Computed values

Cs3O6RbSeW [P3, no. 143] was studied in DFT (LDA), where its ΔE_f equals -1.87 eV atom⁻¹.
Within PW91, the (11-20) surface of titanium [P6/mmm, no. 191] (film 4.5 angstroms in thickness) is found to have a mean density of states in a window of roughly ±0.2 eV centred on E_F of 2.239 states/eV per atom.
The (11-20) surface of ordered MgS0.5Se0.5 [R3m, no. 160] (film 14.2 angstroms in thickness) was studied in DFT (r2SCAN) (remark: doubtful: it includes the strain energy of another functional's geometry), where its specific surface energy equals 0.59 J m⁻².
Within PET-OMat-S (machine-learned potential), the (110) surface of LiAg2Cd [Fm-3m] (4.6 Å film) is found to have a specific surface energy of 0.61 J m⁻².
Within DFT (PBE), L12 Co3W is found to have a lattice constant a of 3.592 Å, a D_calc of 12.93 g/cm^3, a nearest-neighbor distance averaged over all atoms of 2.540 Å and a closest atom–atom distance of 2.540 Å.
Within DFT (PBEsol), Sr5CaSnGeO2 [Amm2] is found to have a ΔE_f of -1.54 eV atom⁻¹.
Within MACE-MPA-0 (machine-learned potential), the (110) surface of CuRuTiW [P4mm, no. 99] (film 8.8 angstroms in thickness) is found to have a specific surface energy of 1.84 J m⁻².
Cd2SnO4 [Pbam] was studied in DFT (PBEsol), where its lattice constant a equals 5.578 Å, its lattice constant b equals 9.917 Å, its length of lattice vector c equals 3.199 Å, its D_calc equals 7.649 g/cm^3, its nearest-neighbor distance averaged over all atoms equals 2.132 Å and its closest atom–atom distance equals 2.059 Å. In the lab, Cd2SnO4 (Pbam) shows a = 5.546, b = 9.888, c = 3.193 Å (diffraction, on the paper's own axes).
The (110) surface of zinc-blende GaN [F-43m] (9.6 Å film) was studied in DFT (PBEsol), where its EA equals 4.25 eV. As measured, GaN (P63mc) has an electron affinity of 4.1 eV (n-type).
Pt4Au [C2/m] was studied in DFT (PBEsol) (remark: doubtful), where its mean density of states in a window of roughly ±0.4 eV centred on E_F equals 1.215 states/eV per atom.
A two-dimensional crystal of GaIn3SSe3 [Cm, no. 8] (2 layers thick) was studied in rev-vdW-DF2, where its hole eff. mass (directional harmonic avg.) equals 2.094 mₑ.
Within DFT (PBE), the (10-10) surface of CdMnTe2 [P-3m1] (14.7 Å film) (remark: not the ground state) is found to have a magnetic moment of 1.22 μB per atom.
Within rigid-ion Morse (force field), θ-aluminum(III) oxide is found to have a volume per atom of 8.9 Å^3/atom. Experiment gives it a volume of 9.37 Å³/atom (diffraction).
Within DFT (PBE), a neutral O-site vacancy in silicon(IV) oxide [I4/mcm, no. 140] (24-atom supercell, Si-rich conditions) (remark: doubtful: it includes the strain energy of another functional's geometry) is found to have an E_f of 1.72 eV.
The (110) surface of face-centered cubic platinum (film 4.2 angstroms in thickness) was studied in DFT (r2SCAN) (remark: doubtful: it includes the strain energy of another functional's geometry), where its specific surface energy equals 2.20 J m⁻². In experiments on Pt (Fm-3m), the mean surface energy is 2.28 J/m² (solid at melting point).
B8CrMn [C2/m, no. 12] was studied in DFT (PBE), where its lattice constant a equals 6.149 Å, its lattice constant b equals 4.709 Å, its length of lattice vector c equals 5.774 Å, its D_calc equals 4.352 g/cm^3, its nearest-neighbor distance averaged over all atoms equals 1.794 Å and its angle between the a and c axes of the conventional cell equals 118.0 deg.
The (11-20) surface of In2GaAlN4 [P3m1] (5.1 Å film) was studied in DFT (PBE), where its calculated minimum vertical band gap equals 0.595 eV.
Within SevenNet-l3i5 (machine-learned potential), a neutral Si-on-Nb antisite in NbSi3C4 [P3m1] (32-atom cell, from the pure elements) is found to have an E_f of -0.79 eV.
Ti-site W in ordered Zr0.5Ti0.5C [R-3m, no. 166] (x_W = 25%) was studied in WC, where its mean density of states in a window of roughly ±0.4 eV centred on E_F equals 0.265 states/eV per atom.
A neutral As-on-Mg antisite in MgZn2As2P4 [P-42m] (36-atom cell, from the pure elements) was studied in DFT (LDA), where its E_f equals 1.62 eV.
The (010) surface of Sn3Te2 [P2_1/m, no. 11] (film 6.0 angstroms in thickness) was studied in MACE-MPA-0 (machine-learned potential), where its specific surface energy equals 0.17 J m⁻².
In2Al2AsSb3 [Amm2] was studied in DFT (PBE) (remark: doubtful: it includes the strain energy of another functional's geometry), where its ΔE_f equals -0.16 eV atom⁻¹.
Within HSE06@PBE, the (010) surface of AlB3N3P [Cm, no. 8] (film 5.6 angstroms in thickness) is found to have an EA of 3.19 eV.
Within DFT (LDA), Sn substituting for Al (next to 2 Ag and 10 Al) in AgAl5 [C2/m] (1 in 30) is found to have a mean density of states in a window of roughly ±0.4 eV centred on E_F of 0.367 states/eV per atom.